Simulation summary

silver cobalt oxide (space group No. 123) / DFT-PBEsol (remark: not the ground state) / net magnetic moment μ 0.80 μ_B/atom
zinc sulfide (space group No. 186), P = 12 GPa, initial space group P63mc / DFT-PBE / calculated lowest direct bandgap 2.981 eV; vs lab value: ZnS (4H, P63mc) at ambient pressure: band gap = 3.85 eV
ordered Cd0.5Zn0.5I2, free-standing 2D crystal / rSCAN / E_vac − E_CBM 3.98 eV
Ge5Si (space group No. 156), ε_biax = +2% in the (0001) plane / PET-MAD-S 1.6 (machine-learned potential) (remark: without LO-TO splitting) / ω_max(Γ) 384 cm^-1
ordered Na0.5Li0.5TaO3 (space group No. 146), +3% [1-100] uniaxial strain / DFT-PBEsol (remark: doubtful: the k-points may have missed a band edge, or a crossing of bands) / orientationally averaged effective hole mass (harmonic average) 3.785 m_e
InBN2 (space group No. 156) / DFT-PBEsol / orientationally averaged effective hole mass (harmonic average) 0.342 m_e
Sr2ZrSnO6 (space group No. 38) / MACE-MPA-0 (machine-learned potential) / K0 134 GPa
Ni3Au (space group Pm-3m) / EAM (force field) / aggregate compressional wave velocity VP 4.116 km/s / polycrystalline shear wave velocity 1.992 km/s / Debye temperature from elastic constants 288.2 K
CaPbZr2O6 (space group No. 38) / HSE06@PBE / calculated lowest direct bandgap 4.911 eV
Ni3AgBi (space group No. 187) / DFT (LDA) / calculated energy band gap 0.00 eV
siderite (FeCO3) (space group R-3c), on the lattice of MgCO3 / DFT (LDA) / density of states within about 0.2 eV of the Fermi energy 1.011 states/eV per atom / spin polarization near EF -100 % / maximum spin magnetic moment on a single atom 3.552 μB; vs lab value: unstrained FeCO3 (calcite type, R-3c): ordered moment = 5 μB (for Fe, neutron diffraction)
SnHfSi2O8 (space group No. 6), 44% unlike-species pairs, Pm ordering / MACE-MPA-0 (machine-learned potential) (remark: doubtful: a label or description may not fit the structure that was computed) / energy relative to the Pm ordering with 22% unlike pairs 0.000 meV atom⁻¹
anti-CdCl2-type cesium oxide, ε_biax = -3.6% in the (0001) plane / DFT-PBEsol / electron band mass 0.35 m_e
Sc5AlIn2N8 (space group P2) / DFT-PBE / orientationally averaged effective hole mass (harmonic average) 0.510 m_e
CoBi2GeO6 (space group No. 146), ε_biax = -1.5% in the (0001) plane / DFT (LDA) / net magnetic moment μ 0.30 μ_B/atom
Heusler LiRhGa2 / MS2 / density of states within about 0.2 eV of the Fermi energy 0.367 states/eV per atom / average band velocity magnitude at EF 8.601 10⁵ m/s
beta-quartz silica, ε_biax = -1% in the (10-10) plane / HSE06@PBE / calculated energy band gap 7.56 eV; vs lab value: unstrained SiO2 (amorphous, fused silica): band gap = 8.9 eV
PbZrO2Se (space group No. 123), at 10 GPa / DFT-PBE (remark: doubtful: the cell may not be fully relaxed) / atomic volume 17.6 Å³/atom
TiMo4 (space group R-3m) / DFT-PBEsol / unit-cell edge length a 2.972 Å / cell parameter along the c axis 30.91 Å / ρ_calc 9.097 g/cm3 / average nearest-neighbor distance 2.655 Å / minimum first-shell coordination distance d_min of Mo 2.640 Å / maximum first-shell bond length around molybdenum 2.972 Å
PtCo3SiS2 (space group R-3m) / RPBE (remark: doubtful: it includes the strain energy of another functional's geometry) / formation energy from the elements 0.05 eV per atom
GeZrO3 (space group No. 221) / RPBE / Poisson's ratio (Voigt–Reuss–Hill average) 0.305 / aggregate compressional wave velocity VP 7.160 km/s / polycrystalline shear wave velocity 3.795 km/s / Debye temperature from elastic constants 519.2 K
bcc titanium / rev-vdW-DF2 / atomic volume 16.9 Å³/atom; vs lab value: volume = 17.68 Å³/atom (298 K, diffraction)
ordered Hf0.6Zr0.4N (space group No. 166), under biaxial strain of -1.5% in the (0001) plane, other dimensions fixed / MACE-MPA-0 (machine-learned potential) / energy relative to the unstrained structure 10.61 meV atom⁻¹ / mean in-plane normal stress in the tension-positive convention -9.953 GPa
3C-silicon carbide (space group No. 216), -2.4% [001] uniaxial strain / DFT (LDA) / electron band mass 0.30 m_e; vs lab value: unstrained SiC (3C, F-43m): electron mass = 0.32 m_e (conductivity)